DFT results

r²SCAN run on (310)-oriented HfZr4N5 surface [I4/m] finished: E_vac − EF = 2.15 eV
HSE06 with spin-orbit coupling where it matters, averaged at 300 K, over all directions run on AgCuInGaTe4 [I-4] finished: average hole effective mass (HSE06) = 0.42 m_0
r²SCAN run on (01-12)-oriented Ba3Mo2O9 surface [R-3c] finished: surface energy σ = 0.43 J/m²
HSE06 run on schafarzikite-type NiSb2O4 finished: formation enthalpy = -1.36 eV/atom
r²SCAN run on KCdGeAs2 [P-1] finished: formation enthalpy = -0.40 eV/atom
r2SCAN+rVV10 run on LaZnPO [P4/nmm] finished: volume = 17.9 Å³ per atom
r²SCAN run on Mo2AlGe3 [P1] finished: B0 = 178 GPa
HSE06 run on ScHBr2 [P63/mmc] finished: calculated electronic band gap = 3.52 eV
r²SCAN run on AuPO4 [C2/c] finished: volume = 14.2 Å³ per atom
r²SCAN run on ZrNiAl [P-62m] finished: shear modulus of elasticity = 77 GPa, modulus of elasticity in tension = 198 GPa
r²SCAN run on (10-11)-oriented Rh3BSb surface [P63/mmc] finished: E_vac − EF = 4.55 eV
r²SCAN run on Y3Se2 [R-3m] finished: net magnetic moment μ = 0.16 μ_B/atom
r²SCAN run on (211)-oriented YPd2O4 surface [I41/a] finished: E_vac − EF = 5.01 eV
HSE06 run on Cu8Ti15RuO40 [P1] finished: volume = 10.6 Å³ per atom
r2SCAN, against HSE06's band edges run on CaMo2O7 [P21], Cu replacing Ca (Cu(Ca)) finished: donor depth below Ec = 4.22 eV, depth of the deepest Cu level = 1.69 eV, defect acceptor level above the valence band edge = 3.40 eV
r²SCAN run on ScMg2 [Cmcm], (041) surface finished: surface energy σ = 1.00 J/m²
HSE06, as a correction to r2SCAN run on (110)-oriented BaSrMgWO6 surface [F-43m] (remark: about 0.5 eV less on a face of like energy) finished: EA (HSE06) = 2.58 eV, HSE06 ionization potential of the most stable surface = 6.99 eV
HSE06+D3 run on CsKSn2O3 [R-3m] finished: net magnetic moment μ = 0.00 μ_B/atom
r²SCAN run on KLiSmTaO5 [P4/nmm] finished: formation enthalpy = -3.04 eV/atom
r2SCAN+rVV10 run on (100)-oriented K7Al2Sb5 surface [P21/m] finished: VBM depth below vacuum = 2.14 eV
r²SCAN run on Hf4N3 [R3m], H interstitial defect (H(i)) finished: interstitial hydrogen binding energy = 1.03 eV, effective volume of one added hydrogen atom = 1.5 Å^3, net spin moment change of the simulation cell after inserting one hydrogen atom = -1.33 μB
r²SCAN run on orthorhombic tritantalum pentanitride finished: volume = 12.8 Å³ per atom; vs experiment: volume 12.73 Å³/atom (diffraction)
r²SCAN run on Y3Rh7As4 [C2/m], (112) surface finished: r2SCAN-calculated oxygen adsorption energy ΔE_O = -0.91 eV, r2SCAN-calculated carbon adsorption energy ΔE_C = 1.16 eV, r²SCAN adsorption energy difference ΔE_C* − ΔE_O* = 2.07 eV
r²SCAN run on Ca2SnO4 [Pbam] finished: formation enthalpy = -2.74 eV/atom